{"compound": "Cu4ZnHgSn2Se6Te2", "space_group": "Cm, No. 8", "system": "[010] axis strained uniaxially by -3%", "method": "PET-OMAD-S (machine-learned potential)", "energy relative to the unstrained cell [meV/atom]": 3.717, "uniaxial stress, positive in tension [GPa]": -1.578}
{"compound": "FeMoB2 (iron molybdenum boride)", "space_group": "Amm2, No. 38", "method": "DFT-PBEsol", "density of states within about 0.2 eV of the Fermi level [states/eV per atom]": 0.560, "mean Fermi velocity [10⁵ m/s]": 3.319, "spin polarisation near the Fermi level [%]": -20.62, "largest spin moment on one atom [μB]": 1.612}
{"compound": "intermetallic Ni2Sn3", "space_group": "P-3m1, No. 164", "method": "MACE-MPA-0 (machine-learned potential)", "energy of formation [eV per atom]": -0.08}
{"compound": "intermetallic TiNbMoCu", "space_group": "Pmmm, No. 47", "method": "DFT-r2SCAN", "volume [Å³ per atom]": 15.5}
{"compound": "corundum-type indium(III) oxide", "space_group": "R-3c, No. 167", "system": "+2.25% shear, axes [0001] and [1-100]", "experimental value": "unstrained In2O3 (bixbyite, Ia-3): optical gap = 3.71 eV", "method": "DFT-r2SCAN", "calculated smallest direct gap [eV]": 1.802}
{"compound": "Li2HgSiS2Se2", "space_group": "Aem2, No. 39", "method": "PBEsol+D3", "remark": "doubtful: it includes the strain energy of another functional's geometry", "energy relative to the Fmm2 order [meV/atom]": 8.067}
{"compound": "Cs2Rb2Au2PAs", "space_group": "Pm, No. 6", "system": "cell parameters taken from Cs2Rb2Ag2PAs", "method": "DFT-r2SCAN", "calculated smallest direct gap [eV]": 1.083}
{"compound": "intermetallic IrCu5", "space_group": "R32, No. 155", "system": "biaxially strained by -2.25% in the (10-10) plane, cell otherwise fixed", "method": "DFT-r2SCAN", "mean distance to the nearest neighbour [Å]": 2.515, "shortest distance from Ir to its first shell of neighbours [Å]": 2.529, "longest distance from Ir to its first shell of neighbours [Å]": 2.560}
{"compound": "SnMo2Se8", "space_group": "P-3m1", "method": "r2SCAN+D3(BJ)", "volume [Å³ per atom]": 28.2}
{"compound": "Ba2TcSe4", "space_group": "I4/mmm", "method": "DFT-r2SCAN", "density [g/cm³]": 5.805, "mean distance to the nearest neighbour [Å]": 2.733, "lattice constant a [Å]": 4.846, "lattice constant c [Å]": 16.77, "mean distance from the Se site to its first shell of neighbours [Å]": 2.520}
{"compound": "Zr2Pd2InAs (zirconium palladium indium arsenide)", "space_group": "I-42d, No. 122", "method": "DFT-r2SCAN", "volume [Å³ per atom]": 20.4}
{"compound": "NbCo3Al2", "space_group": "P4/mmm", "method": "DFT-r2SCAN", "remark": "without LO-TO splitting", "top optical phonon [cm⁻¹]": 397}
{"compound": "nickel", "system": "[111] axis strained uniaxially by +1.5%", "experimental value": "unstrained Ni (Fm-3m): saturation moment per atom = 0.6 μB (bulk value)", "method": "vdW-DF-cx", "net moment [μB per atom]": 0.62}
{"compound": "ZrNi3Ge2Si2", "space_group": "Pm, No. 6", "method": "r2SCAN+rVV10", "density of states within about 0.2 eV of the Fermi level [states/eV per atom]": 0.374}
{"compound": "intermetallic VCo2Ga", "space_group": "P4/mmm, No. 123", "system": "ordered P4/mmm structure with 67% unlike-atom pairs", "experimental value": "VCo2Ga (Fm-3m): saturation moment per atom = 0.48 μB", "method": "BEEF-vdW", "net moment [μB per atom]": 0.50}
{"compound": "C8H2Cl4O4", "space_group": "C2/m, No. 12", "system": "under an applied pressure of 6 GPa", "method": "r2SCAN+D3(BJ)", "hole mass (harmonic mean over directions) [m_e]": 2.160}